Simulation summary

formula & symmetry & case & functional & remark & result & lab value \\
\hline
VAl$_{5}$ & R$\bar{3}$c & - & LDA & - & average DOS within approximately ±0.4 eV of the Fermi level 0.389 states/eV per atom & - \\
NiAs-type PtSb & P63/mmc & -2% biaxial strain in the (0001) plane & r²SCAN & - & average DOS within approximately ±0.2 eV of the Fermi level 0.433 states/eV per atom; mean carrier speed at the Fermi energy 7.275 10⁵ m/s; average in-plane normal stress (+ tensile, − compressive) -3.660 GPa & - \\
TaVO$_{5}$ & I4mm & - & PBEsol & - & ρ 4.365 g/cm³; average nearest-neighbor distance ⟨d$_{NN}$⟩ 1.797 Å; unit-cell edge length a 5.091 Å; lattice parameter c 9.157 Å; ⟨d⟩ from the V site to its 5 NNs 1.790 Å & - \\
Sr$_{4}$ScNbS$_{8}$ & C2/m & - & MACE-MPA-0 (machine-learned potential) & - & compression modulus 55 GPa & - \\
AgCu$_{2}$Ga & F$\bar{4}$3m & - & PET-OMat-S (machine-learned potential) & - & formation energy per atom 0.03 eV per atom & - \\
Y$_{2}$Al$_{2}$GeSi & C2/m & +3% biaxial strain in the (100) plane & PBE & - & distance from Si to its farthest first-shell neighbor 3.109 Å; out-of-plane strain ε$_{⊥}$ for the (100) orientation -1.006 % & - \\
Li2CuTeS3I & Cm & +2% biaxial strain in the (010) plane & GLLB-SC & doubtful: the k-points may have missed a band edge, or a crossing of bands & computed smallest direct gap 2.429 eV & - \\
YCu & Pm-3m & - & rSCAN & - & average DOS within approximately ±0.2 eV of the Fermi level 0.556 states/eV per atom; mean carrier speed at the Fermi energy 6.242 10⁵ m/s & - \\
MgLiSn & F$\bar{4}$3m & +1% uniaxial strain along [111] & SCAN & - & volume 21.7 Å3/atom & - \\
SrMgTi$_{2}$O$_{6}$ & I4mm & - & rSCAN & doubtful & hole effective mass (harmonic mean over directions) 1.436 m₀ & - \\
Li$_{2}$O (lithium oxide) & Fm$\bar{3}$m & +2.4% biaxial strain in the (110) plane & rigid-ion Morse (force field) & - & volume 8.5 Å3/atom & unstrained Li2O (Fm-3m): volume 8.26 Å³/atom (diffraction) \\
NaNbOH3 & P-1 & at 6 GPa & PBEsol & - & average DOS within approximately ±0.4 eV of the Fermi level 0.243 states/eV per atom & - \\
NbSnS$_{4}$ & - & two-dimensional (2D) nanosheet & r²SCAN & doubtful & E$_{vac}$ − E$_{F}$ 5.61 eV & - \\
SnSi$_{4}$Ge$_{5}$ & I$\bar{4}$ & -1% uniaxial strain along [001] & optB86b-vdW & - & conduction-band effective mass 0.27 m₀ & - \\
Ga$_{2}$AlN$_{3}$ & P3m1 & -2% uniaxial strain along [11-20] & HSE06@PBE & - & computed electronic band gap 3.63 eV & Ga2AlN3 (alloy, P63mc): band gap 4.09 eV (film, photoluminescence peak) \\
tetragonal perovskite BTO & - & -4.5% uniaxial strain along [001] & PBEsol & - & conduction-band effective mass 0.61 m₀ & unstrained BaTiO3 (P4mm): electron mass 6.5 m_e \\